{"compound": "alpha-calcium hydride", "method": "DFT-HSE06", "computed smallest direct gap [eV]": 4.923}
{"compound": "Ca4PNBr2", "space_group": "P2/m", "method": "DFT-HSE06", "computed smallest direct gap [eV]": 2.187}
{"compound": "alpha-ZnP2", "space_group": "P43212", "system": "+3% biaxial strain in the (001) plane", "method": "TASK", "computed smallest direct gap [eV]": 1.810, "experimental value": "unstrained ZnP2 (P43212): smallest direct gap 2.46 eV (at an unstated temperature)"}
{"compound": "BiPSe3", "space_group": "R3m, No. 160", "system": "at 3 GPa", "method": "HSE06+D3(BJ)", "computed smallest direct gap [eV]": 0.488}
{"compound": "indium gallium phosphide (In3GaP4)", "space_group": "P-43m, No. 215", "method": "DFT-r2SCAN", "computed smallest direct gap [eV]": 1.221, "experimental value": "In0.75Ga0.25P (P63mc): band gap 1.6 eV (nanostructure, 10 K, photoluminescence assigned to band-to-band emission)"}
{"compound": "Na2Al2S3Te", "space_group": "C2, No. 5", "method": "DFT-HSE06", "computed smallest direct gap [eV]": 4.136}
{"compound": "Mg5ZnO6", "space_group": "P-6m2", "system": "at 2 GPa", "method": "DFT-HSE06", "computed smallest direct gap [eV]": 4.699}
{"compound": "Ruddlesden-Popper strontium orthotitanate", "space_group": "I4/mmm, No. 139", "system": "+1% biaxial strain in the (110) plane", "method": "LAK", "computed smallest direct gap [eV]": 2.783}
{"compound": "Hf3S3SeTe2", "space_group": "P31m", "system": "+3.38% shear strain between [11-20] and [0001]", "method": "DFT (LDA)", "remark": "doubtful: the gap is so narrow that the bands may be crossed or inverted", "computed smallest direct gap [eV]": 0.863}
{"compound": "NaSbTe2", "space_group": "R-3m, No. 166", "method": "MVS", "computed smallest direct gap [eV]": 1.762, "experimental value": "NaSbTe2 (alloy, Fm-3m): band gap 0.47 eV"}
{"compound": "Zn3Ga2Se6", "space_group": "R3", "system": "+2% uniaxial strain along [0001], other dimensions held", "method": "DFT-HSE06", "computed smallest direct gap [eV]": 2.226}
{"compound": "Ba2YO3F", "space_group": "P4/nmm, No. 129", "method": "AM05", "computed smallest direct gap [eV]": 3.517}